compound; symmetry; case; functional; result; expt.
rhombohedral KTe2Ti; R3m; -; r2SCAN; mean atomic volume 30.4 Å3/atom; -
low cristobalite (O2Si); -; -; evGW0@r2SCAN; theoretical E_g^dir 9.289 eV; O2Si (P42/mnm): optical gap 8.75 eV (single crystal, 290 K, optical absorption threshold)
orthorhombic BrClFH3Pb; Pnma; under 4 GPa pressure; rVV10; hole effective mass (harmonic mean over directions) 0.921 mₑ; -
Cs2TaOBr5; I4mm; -; HSE06; mean atomic volume 36.3 Å3/atom; -